When Li$_{4}$MnO$_{4}$ (Cmcm, no. 63) is calculated with r2SCAN meta-GGA, the magnetic moment per atom is 0.3 μB per atom.
We ran MACE-MPA-0 (machine-learned potential) on Co$_{6}$MoTa (P4/mmm, no. 123) and found that its K$_{0}$ is 228 GPa.
We ran MACE-MPA-0 (machine-learned potential) on Ba$_{2}$O$_{6}$SnZr (P4/mmm, no. 123) and found that its G$_{Hill}$ is 82.98 GPa, its VRH Young's modulus is 207.5 GPa, its elastic stiffness constant C$_{11}$ is 250.3 GPa, its elastic stiffness constant C$_{12}$ is 91.18 GPa, its elastic stiffness constant C$_{13}$ is 77.97 GPa and its elastic stiffness constant C$_{33}$ is 251.9 GPa.
We ran DFT (PBEsol) on sulvanite-type copper niobium sulfide (remark: without LO-TO splitting) and found that its ω$_{max}$(Γ) is 433 1/cm. In experiments on it, the highest zone-centre phonon is 440 cm⁻¹ (infrared reflectivity).
We ran PBE+U on Au$_{3}$Ga$_{8}$Gd$_{3}$ (Immm, no. 71) and found that its maximum local spin moment is 6.940 μB.
When AsGaIn$_{2}$Sb$_{2}$ (Imm2, no. 44) (+2.4% (010) biaxial strain) is calculated with DFT (PBEsol), the strain energy is 9.823 meV atom⁻¹ and the average in-plane stress (tensile positive) is 2.148 GPa.
We ran DFT (PBEsol) on GeO$_{3}$Ti (P4mm, no. 99) (remark: doubtful) and found that its conduction-band effective mass is 1.16 m0.
When a sheet of stannous chloride (SnCl$_{2}$) (using the PbCl$_{2}$ cell parameters) is calculated with SCAN, the E$_{vac}$ − E$_{CBM}$ is 4.4 eV.